Formula	Symmetry	Case	Theory	Remark	Result	observed
TiNiAl4	Amm2	neutral Al antisite on the Ni site (AlNi), 36-atom supercell, elemental reference states	SevenNet-0 (machine-learned potential)	-	defect formation enthalpy ΔHf 0.6 eV	-
HgZn4S5	Cm	As dopant on a S site (AsS) (site 3 of 5), substituted fraction x = 1/15	DFT-PBEsol	-	cell parameter a 6.655 Å; b 3.842 Å; unit-cell edge length c 16.19 Å; average distance from the impurity site to the 4 nearest atoms 2.482 Å; relative change in mean atomic volume 0.675 %	-
TiMoS4	Cm	free-standing 2D crystal, 1-layer slab	r²SCAN+rVV10	doubtful: it includes the strain energy of another functional's geometry	formation energy from the elements -1.1 eV/atom	-
Co	-	slab model of the (111) surface, roughly 8 Å in thickness, outermost Co sites occupied by Ni	PBE+rVV10L	-	density of states N(E) averaged over approximately EF ± 0.2 eV 1.369 states/eV per atom; spin polarization around the Fermi energy -76.49 %; largest atomic spin magnetic moment 1.675 μB	-
Cd2Mn3Te5	Cm	-	DFT-PBEsol	not the ground state	largest atomic spin magnetic moment 4.309 μB	-
2H-CuInO2	P6_3/mmc	neutral vacant Cu site (VCu), periodic cell with 32 atoms	DFT-PBEsol	-	average displacement of first-nearest-neighbor atoms away from the defect site 0.079 Å; largest atomic shift in the host crystal 0.167 Å	-
MgHgS2	P-4m2	neutral S vacancy, 32-atom cell, from the pure elements	DFT-PBE	-	defect formation enthalpy ΔHf 2.1 eV	-
Bi5SbSeTe8	Cm	free-standing 2D crystal, 1-layer slab	PBE+D3	-	E_vac − E_VBM 5.2 eV	-
CoSbO4	Imma	(110) face, 6.3 Å thick film	vdW-DF	-	E_vac − E_VBM 6.0 eV	-
SiS2	P42/nmc	sheet, 1 layer	r²SCAN+D3(BJ)	-	theoretical min. direct gap 2.647 eV	-
ZrGe2Si3N8	C2/m	-	MACE-MPA-0 (machine-learned potential)	doubtful: the cell and its end members may not have kept one structure	formation energy referenced to the R-3m phases of Ge3Si3N8 and Zr3Si3N8 121.0 meV atom⁻¹	-
NiSiAs	F-43m	-	PET-OMat-S (machine-learned potential)	doubtful: the cell is unstable against strain in DFT	G_VRH 22.29 GPa; VRH Young's modulus 63.25 GPa; elastic tensor component C11 171.4 GPa; elastic tensor component C12 108.6 GPa; elastic tensor component C44 17.67 GPa	-
NiAg3	-	slab model of the (111) surface, thickness t ≈ 9 Å	DFT (LDA)	-	workfunction 5.0 eV	-
ZrS2	P2_1/c	(010) face, 6.3 Å thick film	DFT-PBEsol	-	E_vac − E_VBM 4.4 eV	ZrS2 (P-3m1): ionisation energy 6.9 eV (single crystal, (001) face, photoemission threshold)
VInB2O6	R-3	-	revPBE	-	largest atomic spin magnetic moment 1.842 μB	-
Ga2NP	P3m1	-	PET-OMAD-S (machine-learned potential)	-	formation energy from the elements -0.2 eV/atom	-
TiSiC2	P6_3mc	-	DFT-PBEsol	-	cell parameter a 3.221 Å; unit-cell edge length c 10.27 Å; crystallographic density Dx 3.599 g/cm^3; nearest-neighbor distance averaged over all atoms 1.912 Å; minimum interatomic distance 1.876 Å	-
WMoSe3Te	P3m1	Ta dopant on a W site (TaW), substituted fraction x = 1/4	r²SCAN+rVV10	doubtful: it includes the strain energy of another functional's geometry	energy of substitution -0.7 eV	-
YSc2N3	Immm	-	DFT-PBEsol	-	lowest optical phonon frequency at Γ (imaginary shown as negative) 154.3 cm^-1	-
SnSiC2	P6_3mc	neutral Si antisite on the Sn site (SiSn), periodic cell with 32 atoms	DFT-PBE	-	average displacement of first-nearest-neighbor atoms away from the defect site -0.193 Å; largest atomic shift in the host crystal 0.223 Å	-
RbYCdAs2	Cmc2_1	(010) face, 22.5 Å thick film	DFT-PBEsol	-	conduction band minimum below the vacuum level 3.1 eV	-
ZrPtSi	Pnma	Zn dopant on a Pt site (ZnPt), substituted fraction x = 1/8	PET-OMat-S+D3(BJ) (machine-learned potential)	-	energy of substitution 1.9 eV	-
Si2CGe	P3m1	B substituting for C (site 2 of 2), 25% B	GFN1-xTB (tight binding)	-	density of states N(E) averaged over approximately EF ± 0.4 eV 0.166 states/eV per atom	-
Li2BiNbO6	R-3	(11-20) face, 10.3 Å thick film	HSE06@PBE	-	E_vac − E_VBM 8.4 eV	-